{"compound": "Ce5Fe2B6", "space_group": "R-3m", "method": "DFT-r2SCAN", "mean atomic volume [Å³/atom]": 15.6}
{"compound": "Yb2Ni12As7", "space_group": "P-6", "method": "DFT-r2SCAN", "mean atomic volume [Å³/atom]": 13.5}
{"compound": "Mg4CuAu5", "space_group": "P4/mmm", "method": "DFT-r2SCAN", "mean atomic volume [Å³/atom]": 16.8}
{"compound": "CeI2Br2", "space_group": "C2/c", "method": "r2SCAN+rVV10", "mean atomic volume [Å³/atom]": 39.6}
{"compound": "CoPd2Pt9", "space_group": "P4/mmm", "method": "DFT-r2SCAN", "mean atomic volume [Å³/atom]": 14.9}
{"compound": "Y2ZnNiO6", "space_group": "R-3", "method": "r2SCAN+U", "mean atomic volume [Å³/atom]": 10.7}
{"compound": "Cu2AuZn2", "space_group": "C2/m", "method": "DFT-r2SCAN", "mean atomic volume [Å³/atom]": 13.6}
{"compound": "cobalt dititanate", "space_group": "C2/c", "method": "r2SCAN+U", "mean atomic volume [Å³/atom]": 10.6}
{"compound": "La2AgSb4", "space_group": "P-4m2", "method": "r2SCAN+rVV10", "mean atomic volume [Å³/atom]": 28.9}
{"compound": "Zr5FeSb2", "space_group": "I4/mcm", "method": "DFT-r2SCAN", "mean atomic volume [Å³/atom]": 21.3}
{"compound": "HfRuPdGa", "space_group": "I-4m2", "method": "DFT-r2SCAN", "mean atomic volume [Å³/atom]": 15.6}
{"compound": "CsTl", "space_group": "Fddd", "method": "DFT-r2SCAN", "mean atomic volume [Å³/atom]": 48.7}
{"compound": "Zr3Ni8In", "space_group": "R3m", "method": "DFT-r2SCAN", "mean atomic volume [Å³/atom]": 13.6}
{"compound": "Mg2Pd2Al3", "space_group": "C2/m", "method": "DFT-r2SCAN", "mean atomic volume [Å³/atom]": 17.1}
{"compound": "V5WMo6", "space_group": "Immm", "method": "DFT-r2SCAN", "mean atomic volume [Å³/atom]": 14.6}
{"compound": "Sc2RuGa8", "space_group": "P4/mmm", "method": "DFT-r2SCAN", "mean atomic volume [Å³/atom]": 16.9}
{"compound": "Rh3CuGa2", "space_group": "P-3m1", "method": "DFT-r2SCAN", "mean atomic volume [Å³/atom]": 13.2}
{"compound": "Nb2V3Ge", "space_group": "R-3m", "method": "DFT-r2SCAN", "mean atomic volume [Å³/atom]": 15.0}
{"compound": "Ir2Zn3Ga", "space_group": "C2/c", "method": "DFT-r2SCAN", "mean atomic volume [Å³/atom]": 16.3}
{"compound": "Rb4RuO4", "space_group": "C2/m", "method": "DFT-r2SCAN", "mean atomic volume [Å³/atom]": 21.2}
{"compound": "silver(I) chromate", "space_group": "I-42m", "method": "DFT-r2SCAN", "mean atomic volume [Å³/atom]": 17.1, "measured": "Ag2CrO4 (Pnma): volume 13.99 Å³/atom (diffraction)"}
{"compound": "SrAg2SnSeS3", "space_group": "P1", "method": "r2SCAN+rVV10", "mean atomic volume [Å³/atom]": 24.2}
{"compound": "C11H16Cl2N2OPd", "space_group": "C2", "method": "r2SCAN+rVV10", "mean atomic volume [Å³/atom]": 9.8}
{"compound": "Ca2BiH", "space_group": "P4/nmm", "method": "DFT-r2SCAN", "mean atomic volume [Å³/atom]": 23.8}